| compound | space group | system | functional | result |
|---|---|---|---|---|
| Mg₂AuInS₄ | Pmn2₁, no. 31 | - | HSE06 | computed minimum direct band gap 2.22 eV; computed electronic band gap Eg with SOC included 2.15 eV |
| GdLu₂H₃O₃ | I4̄m2, no. 119 | - | an estimate of Ce³⁺'s light (PBEsol ΔSCF and a learned potential's force constants) | estimated ΔE_Stokes(Ce³⁺) 0.25 eV; estimated bandwidth of each component of the Ce³⁺ emission doublet at 300 K 268 meV |
| V2Mn7Rh2Ir8 | Immm | - | r2SCAN | density 14.35 g/cm³; formation energy with respect to competing phases 30 meV/atom; cohesive energy Ec 5.72 eV atom⁻¹; electronic density of states at the Fermi level N(EF) 0.59 per eV per atom |
| Ac2MgO4 | I4/mmm | - | HSE06 | computed energy band gap 3.51 eV |
| Ta₄MnAl₇ | R3̄m, no. 166 | - | r2SCAN | volume 15.3 Å³ per atom |
| Nb2OsB2 | P4/mnc | (212) surface | r2SCAN | surface energy 2.89 J/m^2 |
| Hg₃(BF₄)₂F₄ | R3̄, no. 148 | - | HSE06+D3 | ΔEf -2.20 eV atom⁻¹ |
| Ge₂SiO₆ | P4₂/mnm, no. 136 | - | r2SCAN | shear modulus 171 GPa; modulus of elasticity 423 GPa |
| TlIn₅GaO₉F₃ | P1, no. 1 | - | r2SCAN+rVV10 | shear modulus 57 GPa; modulus of elasticity 152 GPa |
| zircon-type LuVO4 | I41/amd | - | r2SCAN | electron self-trapping energy 0.23 eV; electron polaron level depth (E_CBM − ε_pol) 1.10 eV |
| ordered SrTe₀.₅Se₀.₅ | R3̄m, no. 166 | neutral V_Se center, Se-rich | r2SCAN+rVV10 | formation energy E_f 5.24 eV |
| Mn₅GeB₂ | I4/mcm, no. 140 | - | r2SCAN | elongation of the Wulff shape 1; Wulff shape flatness 1.16; Wulff area ratio A_{hkl}/A_total for the dominant form 37 %; weighted surface energy γ̄ (Wulff shape) 1.89 J/m^2; nanoparticle formation energy (size 5 nm) -0.098 eV atom⁻¹; ECS sphericity 0.96 |
| Al₂SnO₄ | Ama2, no. 40 | N_O center | r2SCAN, against HSE06's band edges | energy of the defect's acceptor level (E_VBM = 0) 1.83 eV; depth of the deepest N level 1.83 eV |
| CaNiO₃ | R3̄, no. 148 | - | r2SCAN+U+rVV10 | volume 11.1 Å³ per atom |
| Zn2Be5O7 | C2 | - | HSE06 | computed energy band gap 5.97 eV |
| TiMo2In2C2 | P63/mmc | (0001) surface | the study of adsorption in HSE06 (starting from r2SCAN's structures) | H adsorption energy (HSE06) 0.03 eV |